DFT results

Crystal & Space group & System & Theory & Remark & Result & experiment \\
\hline
cubic Li1 Pd1 Si1 Y1 & F-43m & - & r2SCAN50 & - & calculated bandgap 2.25 eV & - \\
orthorhombic Co1 Cu1 Ti2 & Imm2 & - & HSE12s & doubtful: it relaxed to a cell whose proportions differ from the given one's by over 8% & calculated bandgap 0.00 eV & - \\
tetragonal Ag1 Cu1 N2 Ti4 Zr2 & I4/mmm & - & GGA-PBEsol & - & bulk modulus 173 GPa & - \\
wurtzite beryllium telluride & - & under 1 GPa & DD-r2SCANH & - & calculated bandgap 3.19 eV & BeTe (zincblende, F-43m) at ambient pressure: band gap = 2.7 eV \\
tetragonal CdO (cadmium oxide) & I4/m & uniaxial strain ε = +2.4% along [100] & HSE06 hybrid DFT & - & calculated direct band gap 1.572 eV; strain energy Es 1.998 meV atom⁻¹; uniaxial stress σ (positive in tension) 1.471 GPa & unstrained CdO (Fm-3m): smallest direct gap = 2.28 eV (100 K, thermoreflectance) \\
RhAlCu6 & P4/mmm & - & r2SCAN meta-GGA & - & resistivity ρ at 300 K 6.5 uOhm cm & - \\
triclinic Cr2 Mn1 Se4 & P-1 & -3% biaxial strain parallel to (001) & PBEsol+DMFT & - & long-time d-shell moment in the paramagnet (maximum over sites) 4.521 Bohr magnetons; highest instantaneous on-site magnetic moment of the d electrons 4.579 Bohr magnetons & - \\
tetragonal AlP (aluminum phosphide) & P4_2/mnm & - & sX-LDA & - & calculated direct band gap 2.125 eV & AlP (zincblende, F-43m): smallest direct gap = 3.62 eV (300 K, excitonic gap, photoluminescence) \\